According to PBEsol, Co4SiGe3 (space group Cm, monoclinic) has a density of states N(E) averaged over approximately EF ± 0.2 eV of 0.520 states/eV per atom, a shear modulus (VRH average) of 97.79 GPa and a VRH Young's modulus of 248.2 GPa.
At the r2SCAN level, L10 FeNi (space group P4/mmm) shows a density of states N(E) averaged over approximately EF ± 0.2 eV of 0.557 states/eV per atom, an average vF of 5.481 10⁵ m/s, a spin polarization around the Fermi energy of -52.32 % and a largest local spin magnetic moment μ_spin of 2.886 Bohr magnetons. Experimentally, FeNi (alloy, Fm-3m) has an ordered moment of 2.6 μB (for Fe, neutron diffuse scattering).
At the r2SCAN level, the (100) face of HfTi5N6 (space group C2/m, monoclinic) (film thickness 4.5 Å) shows a density of states N(E) averaged over approximately EF ± 0.2 eV of 0.443 states/eV per atom.
At the PBE level, ScCd3 (space group P6_3/mmc, hexagonal) shows a density of states N(E) averaged over approximately EF ± 0.2 eV of 0.625 states/eV per atom.
According to r²SCAN+rVV10, the (110) surface of VN (space group F-43m) (4.6 Å film) has a density of states N(E) averaged over approximately EF ± 0.2 eV of 0.732 states/eV per atom.
According to LDA, TiO (space group P-62m, hexagonal) (remark: doubtful) has a density of states N(E) averaged over approximately EF ± 0.2 eV of 0.136 states/eV per atom.
At the PBEsol level, the (100) face of WMo5 (space group P2/m, monoclinic) (film thickness 8.2 Å) shows a density of states N(E) averaged over approximately EF ± 0.2 eV of 0.757 states/eV per atom.
At the PBE level, face-centered cubic Ru shows a density of states N(E) averaged over approximately EF ± 0.2 eV of 1.114 states/eV per atom and an average vF of 6.649 10⁵ m/s.
According to PBE, the (10-10) surface of TaMoN2 (space group P-3m1) (7.4 Å film) has a density of states N(E) averaged over approximately EF ± 0.2 eV of 0.442 states/eV per atom.
According to PBE+rVV10L, a nanosheet of Fe2PBr (space group P4mm, tetragonal) (2 monolayers) has a density of states N(E) averaged over approximately EF ± 0.2 eV of 0.657 states/eV per atom, a spin polarization around the Fermi energy of -13.77 % and a largest local spin magnetic moment μ_spin of 2.297 Bohr magnetons.
At the revPBE level, a (11-20) film of Si3C (about 8 Å thick, with Sn for the outermost Si) shows a density of states N(E) averaged over approximately EF ± 0.2 eV of 0.259 states/eV per atom.
According to PBEsol, the (100) face of SrPd2Ge2 (space group I4/mmm, tetragonal) (film thickness 4.4 Å) has a density of states N(E) averaged over approximately EF ± 0.2 eV of 0.621 states/eV per atom.